Simulation summary

crystal; symmetry; experimental value; theory; remark; calculated band gap [eV]
monoclinic Mn16Rh15GaSi16; Cm; -; r2SCAN meta-GGA; -; 0.0
RuO4; P-43n; -; HSE06 hybrid DFT; -; 3.6
orthorhombic Y6Al3O; Cmc21; -; r2SCAN meta-GGA; -; 0.0
chalcopyrite-type LiPN2; -; -; r2SCAN+rVV10; -; 4.3
CsNa2AuS2; Pnnm; -; an optimally tuned hybrid with spin-orbit coupling; -; 4.0
cubic Ga4Sb3As; P-43m; GaAs0.25Sb0.75 (alloy, F-43m): band gap 0.68 eV (polycrystal, 300 K, optical); HSE06 hybrid DFT; -; 0.5
TbBiTe3; R3m; -; HSE06 hybrid DFT; 4f levels left out; 1.5
X2-lutetium monosilicate; C2/c; optical gap 6.6 eV (8 K); DD-r2SCANH with spin-orbit coupling; -; 7.7